Simulation summary

In2Ga2SSe3 (space group P3m1), +1.2% biaxial strain in the (0001) plane by HSE06@PBE → theoretical smallest direct gap 0.977 eV
Ni2InSb (space group P21), at 6 GPa by LDA → theoretical band gap 0.0 eV
N₂VZr (space group P-3m1, trigonal), (0001) biaxial strain, ε = -4.5% by SevenNet-l3i5 (machine-learned potential) → energy relative to the unstrained cell 65.32 meV/atom, mean in-plane stress, positive in tension -22.61 GPa
Sb₄SeTe₅ (space group P1, triclinic), (010) biaxial strain, ε = -0.5% by PBE+D3(BJ) (remark: doubtful: it relaxed to a cell whose proportions differ from the given one's by over 8%) → energy relative to the unstrained cell 0.261 meV/atom, mean in-plane stress, positive in tension -0.283 GPa
2H-tin(IV) sulfide by MACE-MPA-0+D3(BJ) (machine-learned potential) → elastic constant C44 13.37 GPa, Poisson's ratio (Hill average) 0.245
Al₃O₇Ta (space group C222₁, orthorhombic) by r2SCAN → theoretical band gap 3.4 eV
Sc2Ti2O7 (space group C2/m), +0.75% uniaxial strain along [100] by MACE-MPA-0 (machine-learned potential) → energy relative to the unstrained cell 0.437 meV/atom, uniaxial stress, positive in tension 1.378 GPa
MoS₈W₃ (space group P-6m2, hexagonal), pressure: 1.5 GPa by PBEsol → theoretical smallest direct gap 1.535 eV [experiment: Mo0.25W0.75S2 (alloy, P63/mmc): optical gap 1.9 eV (1 layer, reflectance contrast at room temperature)]
Nb₂Se₅ (space group I4/mmm, tetragonal) by PBEsol → volume 39 Å³ per atom
AlIn₄P₅ (space group R3m, rhombohedral), [0001] axis strained uniaxially by -1% by PBEsol → hole mass (harmonic mean over directions) 0.178 m_e, energy relative to the unstrained cell 0.884 meV/atom, uniaxial stress, positive in tension -1.142 GPa
KLaSn2O6 (space group P4/mmm) by PBE+U (remark: doubtful) → hole mass (harmonic mean over directions) 1.957 m_e
cadmium metavanadate (space group C2/m, monoclinic) by PBE → density 3.802 g/cm³, mean distance to the nearest neighbour 1.782 Å, lattice constant a 10.52 Å, lattice constant b 3.611 Å, lattice constant c 7.248 Å, β of the conventional cell 100.2 °